PET-OMat-S (machine-learned potential) gives In3NAs2 in I-4m2 a C44 of 34.35 GPa, a Poisson's ratio from the Hill-averaged bulk and shear moduli of 0.301, an empirically estimated Vickers hardness of 4.296 GPa, a v_L (polycrystal) of 4.163 km/s, a v_t (polycrystal) of 2.220 km/s and a Θ_D (elastic) of 254.7 K.
LDA gives Ni5Li4Ga in P4/m (remark: doubtful) a D(E) averaged from about 0.2 eV below to about 0.2 eV above E_F of 0.508 states/eV per atom.
r2SCAN gives Mn5MoO8 in C2 a largest on-site spin moment of 4.530 μB.
CHGNet 0.3.0+D3(BJ) (machine-learned potential) predicts that antiperovskite Ca3SnO (under uniaxial strain of +2.25% in the [001] direction, other dimensions fixed) has a softest optical mode frequency at q = 0 (negative if unstable) of -167.8 cm^-1.
PBEsol gives Nb4CN3 in Pm-3m a Hill shear modulus of 179.8 GPa, a polycrystalline Young's modulus (Hill) of 456.9 GPa, a C11 of 749.3 GPa, a C12 of 123.9 GPa, a C44 of 121.9 GPa and a Poisson's ratio from the Hill-averaged bulk and shear moduli of 0.271.
PBEsol gives Ta2Co in I4/mcm a ρλ figure of merit for c-axis transport of 12.57 10⁻¹⁶ Ω m².
EAM (force field) gives eta2-AlCu in C2/m (+2.4% biaxial strain in the (001) plane) a strain energy of 12.50 meV/atom and an average in-plane stress (tensile positive) of 4.930 GPa.
r2SCAN predicts that a sheet of HfSSe (+3.2% uniaxial strain along a shortest lattice vector) has a calculated smallest direct gap of 1.680 eV.
PBEsol predicts that Li2ScNbRh4 in R-3m has a calculated bandgap of 0.00 eV.
vdW-DF2 gives AlInN2 in Cm (+0.75% biaxial strain in the (001) plane) a calculated smallest direct gap of 1.472 eV. In experiments on Al0.5In0.5N (alloy, wurtzite, P63mc), the optical gap is 2.56 eV (film, sputtered on sapphire, degenerate n-type 10^20-10^21 cm-3, Burstein-Moss shifted).
rVV10 gives Ge2Au2Te5 in P-3m1 (on the lattice of Ge2Sc2Te5) a softest optical mode frequency at q = 0 (negative if unstable) of -99.74 cm^-1.
LDA gives 1T-SnSSe (remark: doubtful: it includes the strain energy of another functional's geometry) a formation enthalpy of -0.40 eV per atom.
PBEsol gives Mn2NiLiSb2 in R3m a density ρ of 6.698 g cm⁻³, a mean NN distance of 2.531 Å, a lattice parameter a of 4.186 Å, a lattice parameter c of 20.54 Å and an average distance from the Li site to its 8 nearest neighbors of 2.590 Å.
SevenNet-0 (machine-learned potential) predicts that Zn3InScO6 in R3m (remark: without LO-TO splitting) has a top zone-centre optical mode of 627 cm^-1.
MACE-MPA-0 (machine-learned potential) predicts that HfZrVN3 in P-3m1 (remark: without LO-TO splitting) has a top zone-centre optical mode of 460 cm^-1.
r2SCAN predicts that ZrTiNiSi3 in Amm2 has a D(E) averaged from about 0.2 eV below to about 0.2 eV above E_F of 0.685 states/eV per atom.
SCAN gives AgAl in P-6m2 (+1.6% uniaxial strain along [0001]) a D(E) averaged from about 0.2 eV below to about 0.2 eV above E_F of 0.248 states/eV per atom and an average v_F of 10.10 10⁵ m/s.
PBEsol predicts that 8H-zinc(II) sulfide in P63mc (at p = 6 GPa) has a CBM effective mass of 0.18 m_e. In experiments on ZnS (hexagonal (C6v)) at ambient pressure, the electron mass is 0.28 m_e (single crystal).
PBE gives GeCSi6 in Pm (-3% biaxial strain in the (001) plane) a mean atomic volume of 17.3 Å3/atom.
PET-OMat-S (machine-learned potential) predicts that face-centered cubic metallic lead has a Hill shear modulus of 6.00 GPa, a polycrystalline Young's modulus (Hill) of 17.18 GPa, a C11 of 46.75 GPa, a C12 of 38.50 GPa and a C44 of 7.72 GPa. As measured, Pb (Fm-3m) has a shear modulus of 5.4 GPa, a Young's modulus of 15.9 GPa (fcc), a C11 of 49.7 GPa (fcc, 298 K), a C12 of 42.3 GPa (single crystal, 298 K, adiabatic) and a C44 of 14.4 GPa (single crystal, 293 K, ultrasonic).
PBEsol predicts that double perovskite Ba2ZnMoO6 (at p = 16 GPa) (remark: without LO-TO splitting) has a top zone-centre optical mode of 862 cm^-1. As measured, Ba2ZnMoO6 (Fm-3m) at ambient pressure has a highest zone-centre phonon of 785 cm⁻¹ (powder, Raman).
HSE06 gives a 2D form of TiSnTeSSe2 (+0.5% equibiaxial in-plane strain) (remark: doubtful: the step to a band edge, which was taken from another method's bands, may not hold here) a valence band maximum below the vacuum level of 5.94 eV.
rigid-ion Morse (force field) predicts that BaAl2ZrO6 in R32 (at p = 6 GPa) (remark: without LO-TO splitting) has a top zone-centre optical mode of 903 cm^-1.
GW (G0W0@PBE) predicts that ordered Sn0.5Si0.5O2 in Cmmm (+1.5% (001) biaxial strain, out-of-plane dimension fixed) has a calculated bandgap of 3.69 eV.